Calculated properties

crystal	space group	system	functional	remark	result	measured
AlB4P3As2	#160	-	DFT-HSE06	-	lattice parameter along the a axis 3.384 angstrom; lattice parameter c 42.35 angstrom	-
CdZnO2	P-4m2	-	DFT-HSE06	-	calculated largest gap near E_F 1.438 eV; calculated ε(lowest unoccupied) − ε(highest occupied) 1.438 eV	-
Mg2Cd3HgTe6	P-4m2	Bi substituting for Mg, 1 in 8	DFT (LDA)	doubtful: it includes the strain energy of another functional's geometry	energy of substitution 2.89 eV	-
CaPdMnGe2	#119	(100) slab, 4.1-Å-thick slab	DFT-HSE06	-	calculated bandgap energy 0.00 eV	-
EuH2C2O6	#38	Si_C defect (site 1 of 3), 1/8 substitution	DFT-PBEsol	-	total magnetic moment per cell 24 μB; maximum spin magnetic moment on a single atom 6.123 μB	-
Y2TiNbGe2	#115	Nb_Y× defect, 24-atom host supercell	MS2	-	electronic density of states near the Fermi level (within about 0.4 eV) 0.771 states/eV per atom	-
Nb4VMn5	#123	-	DFT-PBEsol	without LO-TO splitting	maximum zone-center phonon frequency (no LO-TO splitting) 340 cm-1	-
MnAl3	Fmmm	-	DFT-r2SCAN	-	longitudinal sound velocity v_l (polycrystalline) 7.630 km/s; transverse wave speed c_T in a polycrystalline solid 4.599 km/s; Debye temperature Θ_D from the average sound velocity 629.0 K	-
BaSrGa2Al2	#99	-	M06-SX	-	electronic density of states near the Fermi level (within about 0.4 eV) 0.212 states/eV per atom	-
MgAl2Se4	-	In_Al defect in a sheet, 1/8 substitution	DFT-HSE06	-	calculated largest gap near E_F 2.042 eV; calculated ε(lowest unoccupied) − ε(highest occupied) 2.042 eV	-
YNiAl4Ge2	R-3m	(11-20) surface, 10.2 Å film	DFT-HSE06	-	work function Φ 4.12 eV	-
Tl2ZrBr6	#12	(001) slab, 12.2-Å-thick slab	DFT-PBEsol	-	EA 4.02 eV	-
SrCrF5	#15	F_i× defect, vs. pure elements, 28 atoms/cell	DFT-HSE06	doubtful: it includes the strain energy of another functional's geometry	E_form 0.58 eV	-
Ga2Te5	#87	Pt_Ga defect, 1/8 substitution	rev-vdW-DF2	-	calculated largest gap near E_F 0.301 eV; calculated ε(lowest unoccupied) − ε(highest occupied) 0.000 eV	Ga2Te5 (I4/m): smallest direct gap = 1.36 eV (film, optical absorption corrected for scattering)
Ni2Cu3Al4In	Cm	-	DFT-PBEsol	-	ΔE_f -0.28 eV/atom	-
CrN2	#194	W_Cr defect, 1/18 substitution	GAM	-	energy of substitution 0.62 eV	-
ZrTe5	#63	Sn_Zr defect, 1/6 substitution	MACE-MPA-0+D3(BJ) (machine-learned potential)	-	energy of substitution 3.48 eV	-
Sc2RhPd	#123	-	DFT-r2SCAN	-	calculated bandgap energy 0.00 eV	-
SrCa5Mg4	#123	(110) slab, 11.1-Å-thick slab	r2SCAN+SOC	-	electronic density of states near the Fermi level (within about 0.2 eV) 1.008 states/eV per atom	-
RbCrCl3	#15	(100) slab, 12.0-Å-thick slab	vdW-DF2	not the ground state; doubtful: it includes the strain energy of another functional's geometry	surface energy σ 0.22 J/m2	-
LiCrSe2	#164	(10-10) slab, 9.5-Å-thick slab	DFT-PBEsol	-	maximum spin magnetic moment on a single atom 2.913 μB	-
delta-Pd2Al3	-	Pb_Al defect (11-fold site), 1/27 substitution	rev-vdW-DF2	-	electronic density of states near the Fermi level (within about 0.4 eV) 0.240 states/eV per atom	-
NiFe	#194	-	DFT-PBEsol	-	electronic density of states near the Fermi level (within about 0.4 eV) 1.117 states/eV per atom; spin polarisation in the vicinity of the Fermi level -33.96 %; maximum spin magnetic moment on a single atom 2.436 μB	Fe0.5Ni0.5 (alloy, Fm-3m): ordered moment = 2.54 μB (single crystal, for Fe, 300 K, disordered, neutron scattering)
YScAlInN4	#10	Y_Sc× defect, 32-atom host supercell	evGW0@r2SCAN	-	calculated largest gap near E_F 2.433 eV; calculated ε(lowest unoccupied) − ε(highest occupied) 2.433 eV	-